First-principles data

| formula | space group | system | method | volume [Å³/atom] | expt. |
|---|---|---|---|---|---|
| calcium metavanadate (CaV2O6) | C2/m, no. 12 | under uniaxial strain of -0.5% in the [010] direction | DFT-HSE06 | 15 | - |
| bismuth monotelluride (BiTe) | Fm-3m, no. 225 | +0.75% (001) biaxial strain | OFR2 | 33 | unstrained BiTe (Fm-3m): volume = 33.85 Å³/atom (diffraction) |
| K3SbO4 | P-43n, no. 218 | -4.5% (001) biaxial strain | PET-OMat-S (machine-learned potential) | 20 | - |
| Pd6CoAl2 | Fmmm, no. 69 | +2% (001) biaxial strain | DFT-PBEsol | 14 | - |
| Nb3Mn5Co3Al | P3m1 | - | PET-OMat-S (machine-learned potential) | 13 | - |
| VCrN | P-31m, no. 162 | - | DFT-HSE06 | 10 | - |
| Sr2CaBr6 | C2/m, no. 12 | under uniaxial strain of +0.75% in the [001] direction | rev-vdW-DF2 | 34 | - |
| IrCu2Al4 | Cmmm | - | DFT-r2SCAN | 14 | - |
| Pb3SnS4 | Pm-3m | - | DFT-r2SCAN | 26 | - |
| Ba3Mg3In2Ga | P-62m, no. 189 | +2% (11-20) biaxial strain | DFT-PBEsol | 32 | - |
| PbTi2ZrO6 | Fm-3m, no. 225 | pressure: 8 GPa | DFT-PBEsol | 11 | - |
| Ag5Al7 | Amm2, no. 38 | - | SG4 | 16 | - |
| Co2NiGa3 | P4/mmm, no. 123 | - | OFR2 | 12 | - |
| TiCo | Pm-3m, no. 221 | +2% (110) biaxial strain | MACE-MPA-0 (machine-learned potential) | 13 | - |
| Ta2Mn3Al | P4/mmm, no. 123 | -3.6% (110) biaxial strain | rMS-RPBEl | 13 | - |
| Sn5S2Se2Te | R3m, no. 160 | +0.8% (10-10) biaxial strain | MACE-MPA-0 (machine-learned potential) | 28 | - |
| Y4Hf3Ti3O18 | Cm, no. 8 | - | DFT-PBEsol | 13 | - |
| Zr2SnTiTe8 | C2/m, no. 12 | +1.5% (001) biaxial strain | r2SCAN+D3(BJ) | 32 | - |
| CaAgTe2 | P4/mmm, no. 123 | - | vdW-DF-cx | 28 | - |
| TaW4ZrN6 | P-6m2, no. 187 | - | DFT-PBEsol | 10 | - |
| Pu2Pt2Pb | P4/mbm, no. 127 | - | DFT-r2SCAN | 23 | - |
| Ca2CrO3I | P4/nmm | - | rVV10 | 17 | - |
| Pb3Si4C2Ge5 | R3m, no. 160 | - | DFT-r2SCAN | 22 | - |
| TaCu2 | I4/mmm, no. 139 | - | HSEsol | 14 | - |